Computed values

vdW-DF3-opt2 gives Si₃₉P₂Se₄₀S₃₉ in P1, no. 1 a density of 3.14 g/cm³ and an energy above competing phases of 16 meV/atom.

r2SCAN meta-GGA predicts that the Heᵢ defect in Pa₂Sc₆C₇ in C2/m, no. 12 has a binding energy of one added He atom of -0.41 eV, a volume that one added He atom takes up of 4.7 Å³ and a change of the cell's net moment with one He atom added of 4.33 μB.

the study of doping limits (r²SCAN+rVV10, against HSE06's band edges) gives SiSe₂ in P4₂/nmc, no. 137 a p-type doping limit above the valence-band top of -1.50 eV and a n-type doping limit below the conduction-band bottom of -0.40 eV.

r²SCANh gives PdGe11O24 in C2/c a volume of 9.1 Å³ per atom.

r2SCAN meta-GGA gives MgZn₃S₄ in P4̄3m, no. 215 a density of 3.57 g/cm³, an energy above competing phases of 18 meV/atom and a cohesive energy of 3.37 eV/atom.

r2SCAN meta-GGA predicts that Sr₅Ge₂Po₂ in Cmce, no. 64 has a shear modulus of 23 GPa and a Young's modulus of 57 GPa.

r2SCAN meta-GGA gives CsNb₁₈C₉O₆ in P3̄1m, no. 162 a formation energy of -1.21 eV per atom.

RPA, on RPBE's structures predicts that face-centered cubic Ir (1 1 1) has an adsorption energy of CO in the RPA of -1.63 eV.

r2SCAN meta-GGA gives La₄FeIr₅ in C2/m, no. 12 a density of 12.02 g/cm³, an energy above competing phases of 66 meV/atom, a cohesive energy of 6.25 eV/atom and a states at Fermi level of 0.59 per eV per atom.

r2SCAN meta-GGA gives Co₃NiBe₂Si₂ in Pn3̄m, no. 224 (remark: the magnetic order is undecided) a largest atomic moment of 0.80 μB, a magnetisation of 0.20 T, a size of the spin polarisation at Fermi level of 42 % and a lead of parallel spins over the best other order of -1 meV per magnetic atom.

r²SCANh predicts that Zn₃Be₈GaTe₁₂ in P1, no. 1 has a calculated band gap with spin-orbit coupling of 1.20 eV, a density of 5.26 g/cm³ and an energy above competing phases of 60 meV/atom.

r²SCAN+rVV10 predicts that Li₂SiS₃ (1 0 0) in Cmc2₁, no. 36 has a surface energy of 0.38 J/m².

r2SCAN meta-GGA gives the (001) surface of LiGaSiO4 in Imma a surface energy of 1.24 J/m².

r2SCAN meta-GGA predicts that Cs₄Rb₁₀Si₄Te₃F₂₄ in R3̄m, no. 166 has a formation energy of -2.98 eV per atom.

r2SCAN meta-GGA gives PdTi39N40 in I4 a density of 5.48 g/cm³, an energy above competing phases of 87 meV/atom, a cohesive energy of 6.55 eV/atom and a states at Fermi level of 0.37 per eV per atom.

r²SCAN+rVV10 predicts that CaMgS₂ (011̄2) in P3m1, no. 156 has a surface energy of 0.71 J/m².

r2SCAN meta-GGA gives Zr₄Au₂C₃ (0001) in P3̄m1, no. 164 a surface energy of 0.82 J/m².

r2SCAN meta-GGA gives the V_N× defect in CuTh₂N₃ in Immm, no. 71 a change of the net moment by a vacancy of 0.00 μB.

r2SCAN meta-GGA gives KThPt₄ in F4̄3m, no. 216 a formation energy of -0.78 eV per atom.

r2SCAN meta-GGA gives TaPt₉Sn₂ in P3̄m1, no. 164 a formation energy of -0.48 eV per atom.

r2SCAN meta-GGA predicts that AgVF₆ in C2/m, no. 12 has a formation energy of -2.55 eV per atom.

an estimate of Ce³⁺'s light (r²SCAN+U ΔSCF and a learned potential's force constants) gives CsRb₂CaH₅ in Immm, no. 71 an estimated Stokes shift of Ce³⁺ of 0.30 eV and an estimated width of each of Ce³⁺'s two emission bands at 300 K of 321 meV.

r2SCAN meta-GGA gives Ni₃InN in Cmcm, no. 63 a bulk modulus of 154 GPa.

RPBE predicts that TiMoC (0 0 1) in P4/nmm, no. 129 (slab: large) has an adsorption energy of H by RPBE of -0.66 eV, an adsorption energy of S by RPBE of -3.00 eV and an adsorption energy of H less that of S by RPBE of 2.34 eV.

vdW-DF-cx gives the (0001) surface of Nb9Se16 in P-3m1 a work function of 5.62 eV.

r2SCAN meta-GGA predicts that the (001) surface of Ta9Au2 in P4/nmm has a work function of 4.86 eV.

RPBE gives Sc₂CSe (101̄0) in P6₃/mmc, no. 194 (remark: on (10−10), N next to Sc, H to C) an energy of NH3's fragments side by side in RPBE of -0.68 eV.

r2SCAN meta-GGA predicts that full-Heusler Fe₂TiGe (1 1 0) in Fm3̄m, no. 225 (spin-restricted) has a work function of 4.40 eV.

HSE06 hybrid DFT predicts that Cs₂BeSiTe₄ in C2, no. 5 has a calculated band gap of 2.24 eV.

HSE06 (on a learned potential's structures, which DFT didn't relax again where its forces were small, with any size correction from that potential's own relaxations, and in HSE06's lattice) predicts that LiFeO₂ in Fd3̄m, no. 227 (ion: Li, by: vacancy, directions: 1) has a migration barrier for Li by vacancies along the easiest path, by HSE06 of 0.27 eV.

r2SCAN meta-GGA gives Cu₆Au₃BeZn₅ in Imm2, no. 44 (slab: large) (remark: +3.61 eV on another face) an adsorption energy of C by r2SCAN of 2.58 eV.

r2SCAN meta-GGA predicts that BeZr₂SiTe₂ in P4̄m2, no. 115 has a bulk modulus of 38 GPa.